crystal & space group & system & theory & remark & computed energy gap [eV] & measured \\
\hline
Nb$_5$Si$_3$ & I4/mcm & +1.5% [100] uniaxial strain & r²SCAN & - & 0.00 & unstrained Nb5Si3 (I4/mcm): band gap = 0 eV (metallic, no gap) \\
PtTe$_2$ & P-3m1 & (0001) in-plane biaxial strain of -2% & GGA-PBEsol & doubtful: it relaxed to a cell whose proportions differ from the given one's by over 8% & 0.00 & PtTe2 (layered 1T, P-3m1): band gap = 0.5 eV (monolayer, scanning tunneling spectroscopy) \\
Ta$_6$FeP$_2$ & P-62m & sheared by +1.12% between the [1-100] and [11-20] axes & HSE & - & 0.00 & - \\
TiCu$_2$Al & Pm-3m & - & GGA-PBEsol & - & 0.00 & - \\
α-Mg$_2$P$_2$O$_7$ & - & - & HSEsol & - & 7.16 & - \\
Ba3Sc2Bi4 & C2/m & -0.75% biaxial strain in the (100) plane & HSE & - & 0.79 & - \\
C$_6$H$_6$N$_2$O$_4$S & Cc & - & GLLB-SC & - & 4.07 & - \\
Li$_3$RhO$_4$ & I4/mmm & - & PBEsol+SOC & - & 0.00 & - \\
AlB$_2$N$_3$ & P-6m2 & - & HSE & - & 0.95 & - \\
AlGaTe2 & Cm & - & DFT-LDA & - & 0.62 & - \\
Ti2TaAl & P4/mmm & - & mBEEF & - & 0.00 & - \\
Ti$_3$Sn & Pm-3m & (001) in-plane biaxial strain of +0.8% & DFT-LDA & - & 0.00 & - \\
La$_4$CuAg$_5$ & Amm2 & - & GGA-PBEsol & - & 0.00 & - \\
BaSrY$_2$O$_5$ & P-1 & (001) in-plane biaxial strain of +1.5% & optPBE-vdW & - & 3.22 & - \\
Sc$_2$AsTe & R-3m & - & WC & - & 0.00 & - \\
CeCoNiSb$_2$ & P4/nmm & - & SOGGA & - & 0.00 & - \\
AlFeO$_3$ & R-3c & - & GGA-PBEsol & - & 0.00 & - \\
Sc$_2$InS & P6$_3$/mmc & - & GGA-PBEsol & - & 0.00 & - \\
Cu$_3$Ag & I4/mmm & lattice fixed to that of Cu$_3$In & r²SCAN & - & 0.00 & - \\
anti-CdCl2-type Cs$_2$O & - & (0001) in-plane biaxial strain of -1.5% & PBE0@PBE & - & 3.03 & Cs2O (R-3m): band gap = 2.0 eV (n-type) \\
AuIn$_2$ & Pnma & (010) in-plane biaxial strain of -1% & r²SCAN & - & 0.00 & unstrained AuIn2 (Fm-3m): band gap = 0 eV (a metal, no gap) \\
NaNCO & R3m & +2.4% biaxial strain in the (0001) plane, other dimensions held & GW (G₀W₀@PBE) & - & 7.60 & - \\
Ba2BiSbO6 & R-3 & +1% biaxial strain in the (0001) plane & r2SCAN+D3(BJ) & - & 2.34 & - \\
ordered Au$_3$In$_{0.5}$Al$_{0.5}$ & P4/mmm & - & HSE & - & 0.00 & - \\
CdZn4S3Te2 & Imm2 & - & GGA-PBEsol & - & 0.63 & - \\
ordered Hf$_{0.75}$Ti$_{0.25}$Se$_2$ & - & freestanding sheet & GW (G₀W₀@r2SCAN) & - & 1.56 & - \\
wurtzite-derived Zn$_2$PN$_3$ & - & - & HSE & - & 4.17 & band gap = 3.7 eV (powder, diffuse reflectance) \\
CrZn$_3$ & I4/mmm & ferromagnetic & MS0 & - & 0.00 & - \\
ZnAl$_2$C & R-3m & - & HISS & - & 0.00 & - \\
In2AlN3 & I4/mmm & - & HISS+SOC & - & 2.75 & - \\
Mg$_4$BC & P-3m1 & P-3m1-type order, 0% pairs of dissimilar atoms & r2SCAN+D3(BJ) & - & 0.00 & - \\
ZnSn$_2$O$_3$ & P4mm & - & M06-SX & - & 1.78 & - \\